Calculated properties

ordered Hf0.5Ti0.5V2H4 in I-4, at 16 gigapascals by DFT-PBE -> volume 7 Å³/atom
Sm2CrAlO6 in P4/mmm, at 4.5 gigapascals by PET-OMat-S (machine-learned potential) -> volume 11 Å³/atom
LaLuO3 (lanthanum lutetium oxide) in P2_1/m by MACE-MPA-0+D3(BJ) (machine-learned potential) -> volume 14 Å³/atom
SnPtSe4 in P2/c, -2.4% uniaxial strain along [010] by rev-vdW-DF2 -> volume 24 Å³/atom
D019 Fe3Sn, (0001) biaxial strain, ε = +0.5% by DFT-PBE -> volume 14 Å³/atom; vs measured: unstrained Fe3Sn (P63/mmc): volume 13.98 Å³/atom (diffraction)
Ru3Sb in Pmmn by DFT-PBEsol -> volume 15 Å³/atom
Ta6NbC7 in R-3m, (0001) biaxial strain, ε = +2% by DFT-PBEsol -> volume 11 Å³/atom
ordered HfGe0.5Si0.5O4 in Pm by DFT-PBEsol -> volume 10 Å³/atom
TaW in Cmmm, uniaxially strained by -1.5% along [010] by MACE-MPA-0 (machine-learned potential) -> volume 17 Å³/atom
TlAlSe2 in I4/mcm by PET-MAD-S 1.6 (machine-learned potential) -> volume 27 Å³/atom
Ba2CrMnO6 in P-3m1, (0001) biaxial strain, ε = -1% by DFT-PBE -> volume 14 Å³/atom
Mg5ZnO6 in C2/m by MACE-MPA-0 (machine-learned potential) -> volume 10 Å³/atom
PtZnSeTe in P4/mmm by DFT (r2SCAN) -> volume 20 Å³/atom
FePtNi6 in Fm-3m, uniaxially strained by -3% along [111] by EAM (force field) -> volume 11 Å³/atom
IrCo2Ni in P3m1 by DFT-PBE -> volume 12 Å³/atom
B1 hafnium carbide by CHGNet 0.3.0 (machine-learned potential) -> volume 13 Å³/atom